compound & symmetry & theory & result & experiment \\
\hline
orthorhombic perovskite SrNbO$_{3}$ & - & r2SCAN & mean atomic volume 13.1 Å3/atom & volume 13.07 Å³/atom (diffraction) \\
Ti$_{2}$CuGa(311) surface & P4/mmm & PBEsol & γ$_{surf}$ 2.05 J/m^2 & - \\
LiSn$_{4}$Te$_{5}$ & I4/mmm & r²SCAN+rVV10 & elongation ratio of the Wulff shape 1.08; ECS flatness 1; fractional area of the dominant set of symmetry-equivalent faces on the Wulff polyhedron 36 %; weighted surface energy of the Wulff shape 0.35 J/m^2; nanoparticle formation energy (size 5 nm) -0.298 eV/atom; sphericity of the equilibrium crystal shape 0.93 & - \\
cubic Na3SbSe4 & I-43m & r2SCAN & formation energy from the elements -0.88 eV/atom & - \\